Computed values

Cu2CoMnO4 (copper cobalt manganese oxide) in I-4m2, tetragonal by PW91 -> density of states N(E) averaged over approximately EF ± 0.2 eV 0.793 states/eV per atom, spin polarisation near the Fermi level -23.96 %, max. atomic spin moment ms 3.787 Bohr magnetons
cuprous aluminum chloride in P2/m, monoclinic, +2.4% [100] uniaxial strain by hybrid DFT (HSE06) -> computed smallest valence-to-conduction band gap at the same k-point 3.655 eV [measured: unstrained CuAlCl4 (P-42c): optical gap = 4.39 eV (powder, diffuse reflectance)]
BaMnGe (barium manganese germanide) in P4/nmm, tetragonal, (001) in-plane biaxial strain of -2.4%, no out-of-plane cell relaxation by DFT (PBE) -> net magnetic moment μ 0.00 μB per atom
GaAl6PAs6 in Imm2, orthorhombic by LAK (remark: doubtful) -> me* 0.38 m0
WTiV2O8 (tungsten titanium vanadium oxide) in Pm, monoclinic by DFT (r2SCAN) -> computed electronic band gap 0.00 eV
Zn2SSe in P-4m2, +1.6% biaxial strain in the (110) plane by DFT (PBE) -> lowest optical phonon frequency at Γ (imaginary shown as negative) 78.36 1/cm
argutite (germanium oxide), biaxial ε∥ = +1.5%, (001) plane by DFT (PBE) -> strain perpendicular to the (001) plane -0.853 %
La2CdS4 in Fd-3m by DFT (PBE) -> Poisson's ratio (Voigt–Reuss–Hill average) 0.345, longitudinal acoustic velocity (polycrystalline average) 4.291 km/s, polycrystalline shear wave velocity 2.088 km/s, Debye temperature from elastic wave velocities 226.9 K
diamond-structure Pb in Fd-3m by LAK (remark: without LO-TO splitting) -> maximum zone-center phonon frequency (no LO-TO splitting) 97 1/cm
La2Mn3Al9 intermetallic in Cmcm, orthorhombic by DFT (PBE) -> cell volume per atom 18.1 Å³ per atom
ordered Ba0.5Ca0.5TiO3 in P4/mmm, tetragonal, biaxial ε∥ = +1%, (001) plane by rigid-ion Morse (force field) -> E_strain 1.924 meV atom⁻¹, avg. in-plane stress (+ = tension) 2.467 GPa
RbTlBi2O4 in C2, -1% uniaxial strain along [100] by DFT (PBE) (remark: doubtful) -> length of lattice vector b 10.20 angstrom, unit cell dimension c 5.894 angstrom, longest O–neighbour distance in the first coordination sphere 2.312 angstrom